Within DFT (PBE), Cd5SeTe4 (R3m) ((0001) biaxial strain, ε = -0.8%) is found to have a V/N of 35 A^3/atom.
Within MACE-MPA-0+D3(BJ) (machine-learned potential), Al2MgO6Zr (P4/mmm) is found to have a V/N of 10 A^3/atom.
Within DFT (r2SCAN), MoO6Se (Cmmm) is found to have a V/N of 13 A^3/atom.
C2GePb (P-4m2) (under uniaxial strain of +2% in the [110] direction) was studied in PET-OMat-S (machine-learned potential), where its V/N equals 15 A^3/atom.
Within DFT (PBEsol), Ag2GeLi4Zn (R3m) (under uniaxial strain of +1.5% in the [0001] direction) is found to have a V/N of 15 A^3/atom.
SiZr2GeO8 (Pmm2) (at 1 GPa) was studied in PBE+D3(BJ), where its V/N equals 10 A^3/atom.
Within PET-MAD-S 1.6+D3(BJ) (machine-learned potential), LiCAF (LiCAF) is found to have a V/N of 11 A^3/atom. In experiments on LiCaAlF6 (P-31c), the volume is 11.63 Å³/atom (diffraction).
lutetium tantalate (P-4m2) was studied in DFT (PBEsol), where its V/N equals 11 A^3/atom. In the lab, LuTaO4 (P2/c) shows a volume of 11.92 Å³/atom (diffraction).
Within EAM (force field), Co4Fe3Pt (P4/mmm) is found to have a V/N of 11 A^3/atom.
Within DFT (r2SCAN), N2NiSn (P3m1) is found to have a V/N of 13 A^3/atom.
C6Si5Sn (P3m1) (at a pressure of 1.5 GPa) was studied in DFT (PBEsol), where its V/N equals 11 A^3/atom.
Ag2GePbTe4 (Ama2) was studied in DFT (PBEsol), where its V/N equals 30 A^3/atom.
Within DFT (PBEsol), AlB4Sb5 (R3m) is found to have a V/N of 20 A^3/atom.
Within vdW-DF-cx, HfTa2 (Fd-3m) is found to have a V/N of 20 A^3/atom.
Within DFT (LDA), Ge2Pb3S5 (R-3m) is found to have a V/N of 22 A^3/atom.
AlCu2Ti3 (Pmmn) (under uniaxial strain of +0.8% in the [010] direction) was studied in DFT (r2SCAN), where its V/N equals 15 A^3/atom.